Simulation summary

With HSE06@PBE, we obtain for InGaSeTe (#160) a computed minimum vertical band gap of 0.861 eV.
With PBEsol, we obtain for Ga4Al2P5As (Cm) a static dielectric constant of 12.
Calculations on the (010) surface of fergusonite LaNbO4 (C2/c) (11.4 Å film) with PBE yield an E_vac − E_CBM of 3.0 eV.
Calculations on MgCdCr₄Se₈ (#216) with LDA (remark: doubtful: it includes the strain energy of another functional's geometry) yield a ΔE_mix vs. Fd3̄m CdCr₂Se₄ and Fd3̄m MgCr₂Se₄ of -0.727 meV per atom.
Calculations on the Al₆P₄SbAs(010) surface (#8) (thickness t = 6.0 Å) with PBE yield a work function Φ of 4.9 eV.
Calculations on an isolated sheet of WMoS₂Se₂ (#6) (1-layer-thick film) with r2SCAN+D3(BJ) yield a VBM depth below vacuum of 5.7 eV.
With PBEsol, we obtain for GaAlIn₂O₆ (#6) a computed VBM–CBM gap of 1.3 eV.
Calculations on an isolated sheet of AgP₂BiSe₆ (#148) (2-layer) with r2SCAN+D3(BJ) yield an E_vac − E_CBM of 3.9 eV.
Calculations on an isolated sheet of BiSb₃Se₂S₄ with PBE yield a VBM depth below vacuum of 5.8 eV.
With PBEsol, we obtain for the TiPdSi₂(010) surface (#11) (thickness t = 5.3 Å) a work function Φ of 4.5 eV.
With PET-OMat-S (machine-learned potential), we obtain for the (100) surface of MgTe3 (P-421m) (7.8 Å film) (remark: doubtful: the cells may differ in a second way, such as a distortion that only some of them made, so their differences needn't come from the stated change) a γ_surf of -0.1 J m-2.
With r²SCAN, we obtain for the (100) surface of NaHS (P21/m) (11.3 Å film) a γ_surf of 0.3 J m-2.
Calculations on the (100) surface of HfO2 (P42/nmc) (12.6 Å film) with PBE yield a γ_surf of 1.3 J m-2.
With PBEsol, we obtain for diiron arsenide (#129) a lattice parameter c of 5.780 Å. When Fe2As (P4/nmm) is measured, a = 3.634, c = 5.985 Å (Cu2Sb type).
With PBEsol, we obtain for the antifluorite magnesium silicide(110) surface (thickness t = 11.2 Å) an E_vac − E_CBM of 3.7 eV.
Calculations on Ti5Pd3Si8 (Pm) with PBE yield a heat of formation of -0.6 eV per atom.
Calculations on the zirconium nitride fluoride(001) surface (#14) (thickness t = 5.3 Å) with HSE06@PBE yield a computed minimum vertical band gap of 2.322 eV.
Calculations on the ordered Ga₀.₂Al₀.₈P(100) surface (#119) (thickness t = 7.8 Å) with MACE-MPA-0 (machine-learned potential) yield a γ_surf of 0.8 J m-2.
Calculations on the ordered ZnS₀.₅Se₀.₅(112̄0) surface (#156) (thickness t = 7.8 Å) with LDA yield a computed minimum vertical band gap of 2.328 eV.
Calculations on a neutral vacancy on the Mo sublattice (site 2 of 2) in ordered W₀.₅Mo₀.₅N (#156) (supercell size: 32 atoms, reference: pure elements) with PBE yield a defect formation energy of 0.2 eV.
Calculations on the (100) face of stishovite (silica) (#136) (thickness t = 14.7 Å) with HSEsol yield a computed VBM–CBM gap of 6.5 eV. Measurements on bulk SiO2 (P42/mnm) find an optical gap of 8.75 eV (single crystal, 290 K, optical absorption threshold).
Calculations on the Sc₄AlGaN₆(010) surface (#12) (thickness t = 9.2 Å) with r2SCAN+D3(BJ) yield a γ_surf of 3.1 J m-2.
Calculations on an isolated sheet of ε-indium monoselenide (3-layer) with PBEsol+D3(BJ) yield an E_vac − E_CBM of 4.6 eV. As measured, InSe (layered, R3m) has an electron affinity of 4.45 eV (few layers).
With LDA, we obtain for the ordered PbS₀.₅Se₀.₅(110) surface (#10) (thickness t = 7.4 Å) a VBM depth below vacuum of 5.1 eV.